| compound | symmetry | case | measured | theory | volume [Å³/atom] |
|---|---|---|---|---|---|
| orthorhombic indium molybdate | - | - | - | HSE06 | 18.8 |
| intermetallic LiPd7 | Fm-3m | - | - | r2SCAN | 14.6 |
| Ca2TiO4 | Pbam | - | - | r2SCAN | 12.1 |
| Ti15MnSi16 (titanium manganese silicide) | Cm | - | - | r2SCAN | 14.7 |
| In31SiN32 | Pm-3m | - | - | r²SCANh | 12.4 |
| LaSn2 | Cmmm | - | - | r²SCAN+rVV10 | 29.1 |
| gamma-Ba4Ta2O9 | P6_3/m | - | volume 17.83 Å³/atom (diffraction) | SCAN | 17.6 |
| NbRuP | Pnma | - | - | r²SCAN+rVV10 | 14.0 |
| Hf6RuSb2 (hafnium ruthenium antimonide) | P-62m | - | - | r2SCAN | 21.0 |
| Be15TlGe16P32 | P-4 | - | - | r2SCAN | 17.8 |
| InNbO3 | I41md | no spin | - | HSE06 | 15.0 |
| Pd4Cu3Si (palladium copper silicide) | I4/mmm | - | - | r2SCAN | 13.2 |
| Sc2Ge2O7 | P21/c | - | - | r²SCAN+rVV10 | 12.2 |
| CsLi2BS3 | Pnma | - | volume 23.10 Å³/atom (diffraction) | r²SCAN+rVV10 | 22.6 |
| defect chalcopyrite mercury thiogallate | - | - | volume 22.21 Å³/atom (diffraction) | r²SCAN+rVV10 | 22.4 |
| intermetallic Y2ScRu | Pnma | - | - | r2SCAN | 25.1 |
| LaSeS | P21/c | - | - | r2SCAN | 24.6 |
| barium disilicate | Cmce | - | BaSi2O5 (Pnma): volume 15.05 Å³/atom (diffraction) | r2SCAN | 11.2 |
| RhNb8Mo3O32 (rhodium niobium molybdenum oxide) | P1 | - | - | r2SCAN | 14.1 |
| Gd8TaNb7O32 | C2 | - | - | r2SCAN | 12.7 |
| Nd2MgSnO6 (neodymium magnesium tin oxide) | P2_1/c | - | - | r²SCAN+rVV10 | 12.5 |
| rock-salt zirconium monocarbide | - | - | volume 12.98 Å³/atom (298 K, diffraction) | r2SCAN | 13.1 |
| intermetallic RhIn2 | P4/mmm | - | - | r2SCAN | 21.1 |
| intermetallic SrGdRh4 | F-43m | - | - | r2SCAN | 18.3 |
| K2DyCl5 (potassium dysprosium chloride) | Pnma | - | - | r²SCAN+rVV10 | 25.8 |
| intermetallic Nb2Fe3Co | P6_3/mmc | - | - | r2SCAN | 13.6 |
| KLiTiO3 (potassium lithium titanium oxide) | C2/c | - | - | r2SCAN | 12.5 |
| Na2Fe2Ge2N | C2/m | - | - | r2SCAN | 16.5 |
| intermetallic Tb2MgIr2 | C2/c | - | - | r2SCAN | 21.2 |
| GeAs4Se4 | P-3m1 | - | - | r²SCAN+rVV10 | 22.7 |
| La2ZnNiO6 (lanthanum zinc nickel oxide) | R-3 | - | - | r²SCAN+U | 11.5 |
| AuSCN | R3m | - | - | r2SCAN | 21.2 |